ZnMgO2 [P3m1, no. 156] (temperature: 300, grain: 20) was studied in r²SCAN, where its lattice thermal conductivity along the most conductive direction at 300 K (BTE, r2SCAN) equals 51.04 W/mK, its isotopically pure average lattice thermal conductivity at 300 K (r2SCAN, BTE) equals 49.99 W/mK, its relative weight of four-phonon processes in the scattering of heat-conducting phonons at 300 K (r2SCAN Boltzmann transport) equals 6.8 %, its mean free path above which phonons carry half of the heat at 300 K (Boltzmann transport, r²SCAN) equals 78.5 nm, its κL along a at 300 K (BTE, r2SCAN) equals 51.04 W/mK and its lattice thermal conductivity along the b axis at 300 K (BTE, r2SCAN) equals 51.04 W/mK. MgTi4Ni4ZnGe5 [R3m] was studied in HSE06, where its enthalpy of formation equals -0.6 eV/atom. Within r²SCAN, the (1 0 0) Os3Bi3O11 surface [Pn-3, no. 201] is found to have a work function φ of 4.5 eV. Within HSE06, CaLaO4F [Cm, no. 8] is found to have a maximum phonon frequency ω_max at Γ (HSE06, no NAC) of 1000 cm^-1, a Raman scattering efficiency of the strongest peak above 50 cm⁻¹ (HSE06) of 78.6 10⁻⁹ per cm and steradian, a total Raman scattering efficiency above 50 cm⁻¹ (HSE06, LO modes excluded) of 230.1 10⁻⁹ per cm and steradian, an area of the most intense Raman band as a percentage of the total spectral area (HSE06) of 34 % and a HSE06 Raman shift of the most intense line of 1000 cm^-1. Zn4Au3Rb3 [P21/m, no. 11] was studied in r²SCAN, where its magnetization M equals 0.0 μB/atom. Within AMSET without the carriers' screening of phonons (r²SCAN's bands fitted to HSE06's, with spin-orbit coupling), ZnCd2MgSb4 [Pc, no. 7] (temperature: 600, bands: hse06, carriers: electrons, doping: 19) is found to have an electron mobility at 600 K (AMSET) of 188 cm²/Vs, an AMSET-calculated n-type mobility at 600 K along the axis with the second-highest mobility of 197 cm²/Vs, a Fröhlich scattering fraction for electrons in the impurity-free crystal at 600 K of 95 %, a Fröhlich scattering rate for electrons in the pristine material at 600 K of 36.1 per ps, a μn from AMSET at 600 K and 10¹⁹ electrons/cm³ of 161 cm²/Vs and a σ (AMSET, ne = 10¹⁹ cm⁻³, T = 600 K) of 258 S/cm. TlTe3 [Im-3m, no. 229] was studied in r²SCAN+rVV10, where its enthalpy of formation equals -0.1 eV/atom. Experiment gives Ta3Sb (Pm-3n) a volume of 18.24 Å³/atom (diffraction). Within PBEsol, A15 Ta3Sb is found to have an average volume per atom of 18 Å3/atom.